{"compound": "ordered CdSe0.5S0.5", "space_group": "P-4m2, No. 115", "method": "revPBE", "V/N [Å3/atom]": 28}
{"compound": "CaAgAs", "space_group": "P-62m, No. 189", "method": "LDA", "V/N [Å3/atom]": 20, "experiment": "volume = 21.32 Å³/atom (diffraction)"}
{"compound": "ThRu3B2", "space_group": "P6/mmm, No. 191", "method": "r2SCAN+SOC", "V/N [Å3/atom]": 13, "experiment": "volume = 13.54 Å³/atom (diffraction)"}
{"compound": "Zr6FeTeS", "space_group": "P-6, No. 174", "method": "r2SCAN", "V/N [Å3/atom]": 20}